Q: What does DFT (PBEsol) give for vanadium (space group Im-3m, #229) (biaxially strained by -0.5% in the (001) plane)?
A: The volume is 12.9 Å³/atom.
As measured, unstrained V (Im-3m) has a volume of 13.78 Å³/atom (diffraction).

Q: What does optB88-vdW give for rock-salt titanium carbide?
A: The volume is 10.2 Å³/atom.
In the lab, it shows a volume of 10.13 Å³/atom (diffraction).

Task: estimate the PET-OMAD-S (machine-learned potential) result for 1T-niobium ditelluride (space group P-3m1, #164).
Answer: volume 25.6 Å³/atom
When NbTe2 (C2/m) is measured, the volume is 26.20 Å³/atom (diffraction).

Task: estimate the r2SCAN meta-GGA result for Si2GeSn (space group Pmm2, #25) (biaxially strained by +2.25% in the (001) plane).
Answer: volume 24.7 Å³/atom